Computed values

Within r2SCAN, ErEuCe3N5 (space group P-1) is found to have an energy relative to competing phases of 16 meV atom⁻¹.
Within r2SCAN, a (201) slab of Co4Mn2B3 (space group Pmma) is found to have a WF of 4.28 eV.
GaScTe2Se (space group P2_1/m) was studied in r2SCAN+rVV10, where its ρ equals 5.16 g cm⁻³, its energy relative to competing phases equals 11 meV atom⁻¹ and its cohesion energy equals 4.07 eV/atom.
Co2Ni (space group Immm) was studied in PBEsol+DMFT at 600 K with a fixed double counting, where its magnetic-ion share of the DMFT DOS at the gap edge where that share is smaller (0 if gapless or if a wide band sets the gap) equals 0.00 %.
FeTh (space group Cmcm) (double counting: fixed, bands: r2scan, kelvin: 600) was studied in r2SCAN+DMFT at 600 K with a fixed double counting, paramagnetic, where its PM-state E_gap (DMFT) equals 0.0 eV, its maximum persistent local magnetic moment along one axis in the paramagnetic state (DMFT) equals 0.59 Bohr magnetons and its largest single-axis instantaneous local moment from dynamical mean-field theory equals 1.88 Bohr magnetons.
Ba2Ge2Bi (space group Pmn2_1) was studied in r2SCAN, where its ΔH_f equals -0.75 eV/atom.
Within r2SCAN, Ta3ZrScC5 (space group R3m) is found to have a theoretical band gap of 0.00 eV.
Co2MnSiO6 (space group P-1) was studied in r2SCAN+U, where its net magnetic moment μ equals 0.40 μ_B/atom.
PtSrAs2O5 (space group Pnma) was studied in r2SCAN, where its ΔH_f equals -1.72 eV/atom.
ReFeMg2O6 (space group R3) was studied in r2SCAN+U, where its volume per atom equals 10.4 Å³/atom.
CoCr2Sc (space group P4/nmm) was studied in r2SCAN, where its ρ equals 5.93 g cm⁻³, its energy relative to competing phases equals 106 meV atom⁻¹, its cohesion energy equals 3.97 eV/atom and its total DOS at the Fermi energy equals 0.42 per eV per atom.
Within r2SCAN+rVV10, WTi2O7 (space group P-1) is found to have a volume per atom of 10.8 Å³/atom.
AgGa2ZrO6 (space group C2/c) was studied in r2SCAN, where its theoretical band gap equals 0.57 eV.
V2O3 (divanadium trioxide) (space group Pbcn) was studied in r2SCAN+U, where its theoretical minimum direct energy gap equals 0.06 eV. Experimentally, V2O3 (C2/c) has a band gap of 0.6 eV (at an unstated temperature).
CrAg2Si (space group F-43m) was studied in r2SCAN, where its ρ equals 7.66 g cm⁻³, its energy relative to competing phases equals 364 meV atom⁻¹, its cohesion energy equals 3.23 eV/atom and its total DOS at the Fermi energy equals 0.33 per eV per atom.
Within PBEsol, a (015) slab of MnW2B4 (space group Immm) is found to have a WF of 5.02 eV.
Within r2SCAN+rVV10, Sc2Ge2NF13 (space group P-1) is found to have a net magnetic moment μ of 0.00 μ_B/atom.
Within r2SCAN, Ca2BaO3 (space group C2/m) is found to have a net magnetic moment μ of 0.00 μ_B/atom.
Within r2SCAN+rVV10, SO (sulphur monoxide) (space group C222_1) is found to have a ΔH_f of -0.66 eV/atom.
Mn12RuSn3 (space group Im-3m) was studied in r2SCAN, where its volume per atom equals 15.5 Å³/atom.
BiAuBa2 (space group Fm-3m) was studied in r2SCAN+rVV10, where its net magnetic moment μ equals 0.00 μ_B/atom.
Within r2SCAN+rVV10, Au5AgSe3 (space group C2/m) is found to have a net magnetic moment μ of 0.00 μ_B/atom.
Within HSE06, V2BeO6 (space group P2) is found to have a theoretical band gap of 4.28 eV.
Ga2PdSe4 (space group Fd-3m) was studied in r2SCAN+rVV10, where its net magnetic moment μ equals 0.00 μ_B/atom.
BaAg4O3 (space group Pbcm) was studied in r2SCAN, where its volume per atom equals 18.1 Å³/atom.
Within r2SCAN, PbGaFe4Y8Lu4 (space group Immm) is found to have a volume per atom of 25.2 Å³/atom.
Cd5TiK (space group P2_1/m) was studied in r2SCAN, where its site magnetic moment (max.) equals 0.78 Bohr magnetons, its magnetic polarization J equals 0.00 T, its magnitude of the spin polarisation of the Fermi-level density of states equals 0.00 % and its energy advantage of parallel spin alignment over the best alternative arrangement equals -28 meV per magnetic atom.
Within r2SCAN+rVV10, AgCu3PO2 (space group P1) (remark: the magnetic order is undecided) is found to have a site magnetic moment (max.) of 0.72 Bohr magnetons, a magnetic polarization J of 0.00 T, a magnitude of the spin polarisation of the Fermi-level density of states of 0.00 % and an energy advantage of parallel spin alignment over the best alternative arrangement of -1 meV per magnetic atom.
Within r2SCAN, RuZr2O6 (space group P2_1/c) is found to have a volume per atom of 11.5 Å³/atom.
LiAlH4 (lithium alanate) (space group P2_1/c) (reaction: emptying_H2) was studied in the RPA on a reaction (on r2SCAN's orbitals), where its average H2 desorption energy for complete release (RPA) equals 0.50 eV per molecule.
Within r2SCAN+U+rVV10, SnCoF7 (space group P-1) is found to have a volume per atom of 13.3 Å³/atom.
CrAlSc3N5 (space group P3m1) was studied in r2SCAN, where its site magnetic moment (max.) equals 2.31 Bohr magnetons, its magnetic polarization J equals 0.00 T and its energy advantage of parallel spin alignment over the best alternative arrangement equals -40 meV per magnetic atom.